BaFeF4 (#36) by PBE+U → formation energy -3.40 eV/atom
TaMn2 (P63/mmc) by OFR2 → formation energy -0.25 eV/atom; vs lab value: formation enthalpy = -43 kJ/mol, or -0.15 eV per atom (give or take 0.026, by direct synthesis calorimetry)
C15 CaAl2 by DFT (PBE) → formation energy -0.33 eV/atom; vs lab value: formation enthalpy = -100 kJ/mol
Rb2CO3 (P21/c) by vdW-DF-cx → formation energy -1.84 eV/atom; vs lab value: formation enthalpy = -269.6 kcal/mol (298 K)
erlichmanite (OsS2) by revPBE → formation energy -0.25 eV/atom; vs lab value: formation enthalpy = -34.9 kcal/mol, or -0.504 eV/atom (298 K)
rock-salt SmTe (#225), valence configuration includes 4f by HSE06 hybrid DFT → formation energy -1.97 eV/atom
Mo2BC (Cmcm) by r2SCANh → formation energy -0.28 eV/atom
OsGe2 (#12) by revPBE+D3 → formation energy -0.17 eV/atom
B2 PdAl (Pm-3m) by r2SCAN meta-GGA → formation energy -0.89 eV/atom; vs lab value: PdAl (phase not stated): formation enthalpy = -39 kcal/mol (298 K)
KPb2Cl5 (#14) by revPBE → formation energy -1.36 eV/atom
PbFeO(BO3) (#62) by BEEF-vdW → formation energy -1.69 eV/atom
Ni2MnGa (Fm-3m) by r2SCAN0 → formation energy -0.49 eV/atom; vs lab value: formation enthalpy = -0.309 eV per atom (give or take 0.04, by high-temperature direct reaction calorimetry)